First-principles data

With PBE, we obtain for orthorhombic Co3LiO4 [Cmmm] (pressurized to 20 GPa) a calculated band gap of 0.00 eV. Calculations on wurtzite cadmium monosulfide [P63mc] with HSE06 yield a calculated band gap of 2.15 eV. When it is measured, the band gap is 2.4 eV (295 K). With HSE06@PBE, we obtain for InAl3Sb4 [Pmm2] (-2.25% biaxial strain in the (100) plane, other dimensions held) a calculated band gap of 1.37 eV. With HSE06, we obtain for tetragonal TiZr2HfO8 [I-4] a calculated band gap of 5.07 eV. Calculations on ilmenite-type zinc tin trioxide ((0001)-plane biaxial strain: +1%) with HSE06 yield a calculated band gap of 3.08 eV. As measured, unstrained ZnSnO3 (R-3) has an optical gap of 3.7 eV (at an unstated temperature, by optical absorption). Calculations on monoclinic GeSi2N4 [Pm] (+3% biaxial strain parallel to (001), zero out-of-plane strain) with HSE06@PBE yield a calculated band gap of 4.52 eV. Calculations on rhombohedral NbZr2Hf2N5 [R-3m] with PBEsol yield a calculated band gap of 0.00 eV. With PBE, we obtain for cubic Laves phase PbAu2 ((001)-plane biaxial strain: +2%) a calculated band gap of 0.00 eV. Experimentally, unstrained PbAu2 (Fd-3m) has a band gap of 0 eV (a metal, no gap). With PBE, we obtain for Ba2SrZr3O9 [P4mm] (on the lattice of Ba2SrTi3O9) a calculated band gap of 3.49 eV. Calculations on trigonal LuYO3 [P3m1] ((0001)-plane biaxial strain: -1.5%) with PBE yield a calculated band gap of 4.11 eV. With HSE06, we obtain for cubic SnO2 (tin(IV) oxide) [Fd-3m] a calculated band gap of 3.30 eV. In experiments on SnO2 (rutile, P42/mnm), the band gap is 3.59 eV (direct forbidden). Calculations on W2SSeTe2 [P3m1] (at 0.5 GPa) with LDA yield a calculated band gap of 0.50 eV.